HfNF (space group F4̄3m, no. 216) (-2.4% uniaxial strain along [111]) was studied in LDA, where its theoretical electronic band gap equals 3.9 eV.
InGa2AlO6 (space group Cm) (+1.5% biaxial strain in the (100) plane, other dimensions held) was studied in PBE, where its theoretical electronic band gap equals 1.9 eV.
In experiments on CdCl2 (phase not stated), the band gap is 6.7 eV (35 K, approximate, onset of interband transition above exciton peak, reflectance). Within PBEsol+D3(BJ), cadmium chloride (space group Pbcn, no. 60) is found to have a theoretical electronic band gap of 2.2 eV.
In the lab, unstrained FeVO4 (P-1) shows an optical gap of 2.1 eV. Within r2SCAN0, ferric vanadate-II (+2.25% shear strain between [001] and [010]) (remark: not the ground state) is found to have a theoretical electronic band gap of 4.1 eV.
Cs₂SrGeI₆ (space group P4/mmm, no. 123) (at 1.5 GPa) was studied in HSEsol, where its theoretical electronic band gap equals 1.8 eV.
In the lab, CdS (wurtzite, zincblende) shows a band gap of 2.42 eV (300 K, direct). NaCl-type cadmium sulphide was studied in HSEsol, where its theoretical electronic band gap equals 1.1 eV.
GeTaCSn (space group Pmm2) (at 5 GPa) was studied in PBE, where its theoretical electronic band gap equals 0.0 eV.
When unstrained BiNiO3 (triclinic distorted perovskite, P-1) is measured, the band gap is 1.1 eV (powder, soft X-ray emission and absorption). bismuth nickelate (space group R3c, no. 161) (+3% biaxial strain in the (11-20) plane) was studied in PBE, where its theoretical electronic band gap equals 0.0 eV.
Experiment gives unstrained CuPd (Pm-3m) a band gap of 0 eV (metallic, no gap). B2 CuPd (space group Pm-3m) (+2% biaxial strain in the (001) plane) was studied in AM05, where its theoretical electronic band gap equals 0.0 eV.
An isolated sheet of As₄S₃Se₃ (-1% biaxial strain in its plane) was studied in HSE06@PBE, where its theoretical electronic band gap equals 1.6 eV.
As measured, HfSiO4 (amorphous) has a band gap of 6.0 eV. Within HSE06, hafnium silicate (space group Cmmm, no. 65) is found to have a theoretical electronic band gap of 3.6 eV.
Na₂CdSnSe₄ (space group C2/m, no. 12) was studied in HSE06, where its theoretical electronic band gap equals 0.9 eV.